Computed values

When rock-salt InAs (Fm-3m) is calculated with GFN1-xTB (tight binding) (remark: without LO-TO splitting), the maximum zone-center phonon frequency (no LO-TO splitting) is 208 cm⁻¹. As measured, InAs (F-43m) has a highest zone-centre phonon of 216.3 cm⁻¹ (Raman line scan). We ran DFT-PBEsol on Ge2Si3C3 (Pm) and found that its V/N is 12.9 A^3/atom.